When In3S4 (Fd-3m) is measured, the volume is 22.02 Å³/atom (diffraction). Calculations on In3S4 in C2/m with BEEF-vdW yield a volume of 24 Å³/atom. Calculations on a (110)-oriented Al1 Ru3 Ta4 surface in P4/mmm, no. 123 (10.6 Å film) with r²SCAN yield a mean distance to the nearest neighbour of 2.637 Å, a distance between the film's outermost nuclei of 9.122 Å and a shortest distance between two atoms of 2.475 Å.